r2SCAN+rVV10 run on monoclinic K3GdI6 (C2) finished: field gradient Vzz (Gd) = 1.53 ×10²¹ V/m², field gradient's asymmetry (Gd) = 0.99, quadrupole coupling size (Gd) = 47.0 MHz, highest NQR line (Gd) = 27.1 MHz
DFT-r2SCAN run on rhombohedral Ba2MgB6O12 (R-3) finished: field gradient Vzz (Ba) = 7.06 ×10²¹ V/m², field gradient's asymmetry (Ba) = 0.00, quadrupole coupling size (Ba) = 40.3 MHz, highest NQR line (Ba) = 20.1 MHz, field gradient Vzz (Mg) = -0.62 ×10²¹ V/m², field gradient's asymmetry (Mg) = 0.00
DFT-r2SCAN run on tetragonal Y2Au2In (P4/mbm) finished: field gradient Vzz (Y) = 5.08 ×10²¹ V/m², field gradient's asymmetry (Y) = 0.82, field gradient Vzz (In) = 6.94 ×10²¹ V/m², field gradient's asymmetry (In) = 0.00, quadrupole coupling size (In) = 130 MHz, highest NQR line (In) = 21.6 MHz
r2SCAN+rVV10 run on Ge2AsS2 (C2/m) finished: field gradient Vzz (As) = -7.45 ×10²¹ V/m², field gradient's asymmetry (As) = 0.73, quadrupole coupling size (As) = 56.0 MHz, highest NQR line (As) = 30.4 MHz
DFT-r2SCAN run on PdTeO4 (Pbcn) finished: field gradient Vzz (Te) = -23.6 ×10²¹ V/m², field gradient's asymmetry (Te) = 0.09
DFT-r2SCAN run on hexagonal Zr2BBi (P63/mmc) finished: field gradient Vzz (Zr) = 2.37 ×10²¹ V/m², field gradient's asymmetry (Zr) = 0.00, quadrupole coupling size (Zr) = 10.1 MHz, highest NQR line (Zr) = 3.03 MHz, field gradient Vzz (B) = 0.01 ×10²¹ V/m², field gradient Vzz (Bi) = -68.2 ×10²¹ V/m²
DFT-r2SCAN run on cubic HoPt4In (F-43m) finished: field gradient Vzz (Ho) = 0.00 ×10²¹ V/m², field gradient Vzz (In) = 0.00 ×10²¹ V/m²
DFT-r2SCAN run on orthorhombic SrMnOS (Cmc21) finished: field gradient Vzz (Sr) = 6.15 ×10²¹ V/m², field gradient's asymmetry (Sr) = 0.73, quadrupole coupling size (Sr) = 45.4 MHz, highest NQR line (Sr) = 7.22 MHz, field gradient Vzz (Mn) = -6.95 ×10²¹ V/m², field gradient's asymmetry (Mn) = 0.38
DFT-r2SCAN run on monoclinic MgPd6Sb2 (C2/m) finished: field gradient Vzz (Mg) = 1.52 ×10²¹ V/m², field gradient's asymmetry (Mg) = 0.52, quadrupole coupling size (Mg) = 7.32 MHz, highest NQR line (Mg) = 2.10 MHz, field gradient Vzz (Sb) = -4.68 ×10²¹ V/m², field gradient's asymmetry (Sb) = 0.59
DFT-r2SCAN run on orthorhombic TiO2 (Pnma) finished: field gradient Vzz (Ti) = 2.06 ×10²¹ V/m², field gradient's asymmetry (Ti) = 0.10, quadrupole coupling size (Ti) = 12.3 MHz, highest NQR line (Ti) = 2.63 MHz; vs expt.: TiO2 (I41/amd): quadrupole coupling 4.79 MHz (for Ti, for ⁴⁹Ti, at room temperature, by nuclear magnetic resonance, on a powder); TiO2 (P42/mnm): field gradient asymmetry 0.19 (for Ti, at room temperature, by nuclear magnetic resonance, on a powder)
r2SCAN+rVV10 run on monoclinic Rb2NaNpSe4 (P2/m) finished: field gradient Vzz (Na) = -0.29 ×10²¹ V/m², field gradient's asymmetry (Na) = 0.81, quadrupole coupling size (Na) = 0.732 MHz, highest NQR line (Na) = 0.404 MHz
DFT-r2SCAN run on Ti9Zn2Ga (P4/mmm) finished: field gradient Vzz (Zn) = -0.21 ×10²¹ V/m², field gradient's asymmetry (Zn) = 0.00, quadrupole coupling size (Zn) = 0.623 MHz, highest NQR line (Zn) = 0.187 MHz, field gradient Vzz (Ga) = -0.55 ×10²¹ V/m², field gradient's asymmetry (Ga) = 0.00
DFT-r2SCAN run on orthorhombic BiMgO3 (Pnma) finished: field gradient Vzz (Bi) = -23.8 ×10²¹ V/m², field gradient's asymmetry (Bi) = 0.34, quadrupole coupling size (Bi) = 243 MHz, highest NQR line (Bi) = 40.1 MHz, field gradient Vzz (Mg) = 0.92 ×10²¹ V/m², field gradient's asymmetry (Mg) = 0.78
DFT-r2SCAN run on tetragonal Ca2MgAu4Al3 (P-4m2) finished: field gradient Vzz (Ca) = 0.82 ×10²¹ V/m², field gradient's asymmetry (Ca) = 0.12, quadrupole coupling size (Ca) = 0.808 MHz, highest NQR line (Ca) = 0.173 MHz, field gradient Vzz (Mg) = 0.69 ×10²¹ V/m², field gradient's asymmetry (Mg) = 0.00
r2SCAN+U+rVV10 run on monoclinic Cu3(TeO3)2Br2 (C2/m) finished: field gradient Vzz (Te) = -46.0 ×10²¹ V/m², field gradient's asymmetry (Te) = 0.29, field gradient Vzz (Br) = 17.6 ×10²¹ V/m², field gradient's asymmetry (Br) = 0.96, quadrupole coupling size (Br) = 131 MHz, highest NQR line (Br) = 75.1 MHz
DFT-r2SCAN run on monoclinic La6Rh2C (P21/c) finished: field gradient Vzz (Rh) = 14.3 ×10²¹ V/m², field gradient's asymmetry (Rh) = 0.23, field gradient Vzz (C) = -0.26 ×10²¹ V/m², field gradient's asymmetry (C) = 0.49
r2SCAN+rVV10 run on monoclinic C8H7BrO (Cc) finished: field gradient Vzz (O) = -17.9 ×10²¹ V/m², field gradient's asymmetry (O) = 0.25, quadrupole coupling size (O) = 11.1 MHz, highest NQR line (O) = 3.28 MHz, field gradient Vzz (Br) = 74.6 ×10²¹ V/m², field gradient's asymmetry (Br) = 0.14
r2SCAN+U run on triclinic MnFe3Nb8O24 (P1) finished: field gradient Vzz (Mn) = 0.95 ×10²¹ V/m², field gradient's asymmetry (Mn) = 0.86, quadrupole coupling size (Mn) = 7.60 MHz, highest NQR line (Mn) = 2.06 MHz
DFT-r2SCAN run on orthorhombic SmV2O6(IO3) (Pbcm) finished: field gradient Vzz (I) = -53.0 ×10²¹ V/m², field gradient's asymmetry (I) = 0.06, quadrupole coupling size (I) = 881 MHz, highest NQR line (I) = 264 MHz
DFT-r2SCAN run on Y2ZrCo2 (Immm) finished: field gradient Vzz (Y) = 4.76 ×10²¹ V/m², field gradient's asymmetry (Y) = 0.48, field gradient Vzz (Zr) = 5.39 ×10²¹ V/m², field gradient's asymmetry (Zr) = 0.78, quadrupole coupling size (Zr) = 23.0 MHz, highest NQR line (Zr) = 6.29 MHz
DFT-r2SCAN run on CuBr (P63/mmc) finished: field gradient Vzz (Cu) = 8.46 ×10²¹ V/m², field gradient's asymmetry (Cu) = 0.00, quadrupole coupling size (Cu) = 45.0 MHz, highest NQR line (Cu) = 22.5 MHz, field gradient Vzz (Br) = -26.2 ×10²¹ V/m², field gradient's asymmetry (Br) = 0.00
DFT-r2SCAN run on Sr2PdAg3Zn4 (P-4m2) finished: field gradient Vzz (Sr) = -0.47 ×10²¹ V/m², field gradient's asymmetry (Sr) = 0.22, quadrupole coupling size (Sr) = 3.45 MHz, highest NQR line (Sr) = 0.573 MHz, field gradient Vzz (Pd) = 4.73 ×10²¹ V/m², field gradient's asymmetry (Pd) = 0.00
r2SCAN+U run on Nb-1212 (Sr2GdCu2NbO8) (I4/mcm) finished: field gradient Vzz (Nb) = -10.2 ×10²¹ V/m², field gradient's asymmetry (Nb) = 0.00, quadrupole coupling size (Nb) = 78.8 MHz, highest NQR line (Nb) = 13.1 MHz
DFT-r2SCAN run on tetragonal Sc3Cu2Au (P4/mmm) finished: field gradient Vzz (Cu) = 0.76 ×10²¹ V/m², field gradient's asymmetry (Cu) = 0.00, quadrupole coupling size (Cu) = 4.06 MHz, highest NQR line (Cu) = 2.03 MHz
r2SCAN+rVV10 run on tetragonal BaMgBiSb (I4/mmm) finished: field gradient Vzz (Sb) = 2.05 ×10²¹ V/m², field gradient's asymmetry (Sb) = 0.00, quadrupole coupling size (Sb) = 27.0 MHz, highest NQR line (Sb) = 8.09 MHz
DFT-r2SCAN run on tetragonal SrNiIrB2 (I-4m2) finished: field gradient Vzz (Sr) = -7.56 ×10²¹ V/m², field gradient's asymmetry (Sr) = 0.00, quadrupole coupling size (Sr) = 55.8 MHz, highest NQR line (Sr) = 9.29 MHz, field gradient Vzz (Ni) = -1.26 ×10²¹ V/m², field gradient's asymmetry (Ni) = 0.00
DFT-r2SCAN run on tetragonal BaCoNiGe2 (I-4m2) finished: field gradient Vzz (Ba) = -9.26 ×10²¹ V/m², field gradient's asymmetry (Ba) = 0.01, quadrupole coupling size (Ba) = 52.8 MHz, highest NQR line (Ba) = 26.4 MHz, field gradient Vzz (Co) = -1.25 ×10²¹ V/m², field gradient's asymmetry (Co) = 0.08
r2SCAN+rVV10 run on orthorhombic K2LiLuAs2 (Ibam) finished: field gradient Vzz (K) = -0.91 ×10²¹ V/m², field gradient's asymmetry (K) = 0.01, quadrupole coupling size (K) = 1.33 MHz, highest NQR line (K) = 0.664 MHz, field gradient Vzz (Li) = 0.082 ×10²¹ V/m², field gradient's asymmetry (Li) = 0.38
r2SCAN+rVV10 run on triclinic C14H21NO4 (P-1) finished: field gradient Vzz (N) = 3.66 ×10²¹ V/m², field gradient's asymmetry (N) = 0.35, quadrupole coupling size (N) = 1.81 MHz, highest NQR line (N) = 1.52 MHz
DFT-r2SCAN run on tetragonal V2CrCoIr2Al2 (P-4m2) finished: field gradient Vzz (Al) = -0.52 ×10²¹ V/m², field gradient's asymmetry (Al) = 0.75, quadrupole coupling size (Al) = 1.86 MHz, highest NQR line (Al) = 0.512 MHz
r2SCAN+U run on monoclinic Cs2LiTiF6 (C2/m) finished: field gradient Vzz (Cs) = 3.35 ×10²¹ V/m², field gradient's asymmetry (Cs) = 0.07, quadrupole coupling size (Cs) = 0.278 MHz, highest NQR line (Cs) = 0.059 MHz, field gradient Vzz (Li) = 0.141 ×10²¹ V/m², field gradient's asymmetry (Li) = 0.61
r2SCAN+U run on Cu2FeF6 (P21/c) finished: field gradient Vzz (Cu) = -21.8 ×10²¹ V/m², field gradient's asymmetry (Cu) = 0.24, quadrupole coupling size (Cu) = 116 MHz, highest NQR line (Cu) = 58.4 MHz, field gradient Vzz (Fe) = 15.8 ×10²¹ V/m², field gradient's asymmetry (Fe) = 0.31